## ordered Hf0.5Zr0.5C (R-3m, #166)
PET-OMAD-S (machine-learned potential) results
V/N: 12.5 A^3/atom

## ordered Sn0.25Si0.25Ge0.5 (P-4m2, #115), +2.4% uniaxial strain parallel to [001]
PET-MAD-S 1.6 (machine-learned potential) results
V/N: 25.2 A^3/atom

## ordered ZnS0.75Se0.25 (P3m1, #156), +2% uniaxial strain parallel to [11-20]
Stillinger-Weber (force field) results
V/N: 20.7 A^3/atom

## K2SiF6 (Fm-3m, #225), (111)-plane biaxial strain: +1%
LDA results
V/N: 13.3 A^3/atom
observed: unstrained K2SiF6 (Fm-3m): volume 14.47 Å³/atom (diffraction)

## PdPtSi2 (palladium platinum silicide) (P21/m, #11)
PET-OMat-S (machine-learned potential) results
V/N: 15.2 A^3/atom

## ordered Ge0.5Si2.5N4 (Pm, #6), (100)-plane biaxial strain: -2.4%
r2SCAN results
V/N: 10.4 A^3/atom

## VMnP (P4/nmm)
MACE-MPA-0 (machine-learned potential) results
V/N: 11.8 A^3/atom

## GaAlNP (Cm)
PBEsol results
V/N: 15.0 A^3/atom

## SnPb4C3Ge2 (P3m1)
PET-MAD-S 1.6 (machine-learned potential) results
V/N: 22.5 A^3/atom

## V2H (vanadium hydride) (C222, #21)
PBE results
V/N: 9.9 A^3/atom

## ordered Ge0.25Si0.75 (P-4m2, #115), (100)-plane biaxial strain: +2.4%
GFN1-xTB (tight binding) results
V/N: 23.3 A^3/atom

## Cu5F3Cl2 (R-3m), at 3 GPa
PBEsol results
V/N: 12.1 A^3/atom

## ordered Mg0.5Hg0.5Te (P3m1, #156)
WC results
V/N: 34.8 A^3/atom

## ordered In0.5Al0.5P (Cm, #8)
GFN1-xTB (tight binding) results
V/N: 23.7 A^3/atom

## ZnZrH6 (R-3m), at 5 GPa
PET-OMAD-S (machine-learned potential) results
V/N: 6.3 A^3/atom

## CsAu3O2 (cesium gold oxide) (P-3m1, #164)
PBEsol results
V/N: 25.4 A^3/atom

## CaAgGaSb2 (P3m1), +1% biaxial strain in the (0001) plane
PBEsol results
V/N: 26.3 A^3/atom

## ordered AlP0.75As0.25 (I-42m, #121), (001)-plane biaxial strain: -0.5%
PBEsol results
V/N: 20.9 A^3/atom

## Hf4C3N (Pm-3m, #221), (001)-plane biaxial strain: +2.4%
CHGNet 0.3.0 (machine-learned potential) results
V/N: 12.6 A^3/atom

## Mn-Fe-Pt-Ni compound Mn2FePtNi12 (Pmmm, #47), (010)-plane biaxial strain: -1%
PBEsol results
V/N: 10.9 A^3/atom

## B2NP (P-6m2), at 3 GPa
r2SCAN+D3(BJ) results
V/N: 12.1 A^3/atom

## FeCoB2 (Pmn21)
PBE results
V/N: 7.9 A^3/atom

## YSc2Al3N6 (yttrium scandium aluminum nitride) (C2/m, #12)
PBEsol results
V/N: 10.5 A^3/atom

## Cs2HgF4 (cesium mercury fluoride) (I4/mmm, #139), (001)-plane biaxial strain: +1.5%
PBE+D3(BJ) results
V/N: 22.9 A^3/atom

## CoNiTe2 (cobalt nickel telluride) (P-3m1, #164), +1% uniaxial strain parallel to [0001]
PBE results
V/N: 18.1 A^3/atom

## Ru-W compound RuW7 (Im-3m, #229)
r2SCAN results
V/N: 15.5 A^3/atom

## TiGe (titanium germanide) (F-43m, #216)
revPBE results
V/N: 25.8 A^3/atom

## ordered In0.75Ga0.25Te (I422, #97), (110)-plane biaxial strain: -1.5%
LDA results
V/N: 28.6 A^3/atom

## ordered Ta0.25Nb0.75Se2 (P2/m, #10), -1.5% uniaxial strain parallel to [100]
MACE-MPA-0 (machine-learned potential) results
V/N: 22.1 A^3/atom

## TiNbSe4 (titanium niobium selenide) (Cmmm, #65)
MACE-MPA-0 (machine-learned potential) results
V/N: 23.6 A^3/atom

## Mg-Eu-Ir compound Mg17Eu2Ir4 (I-42m, #121)
PBE+U results
V/N: 22.1 A^3/atom

## GaInSSe (P-6m2, #187), -3% uniaxial strain parallel to [0001]
LDA results
V/N: 23.6 A^3/atom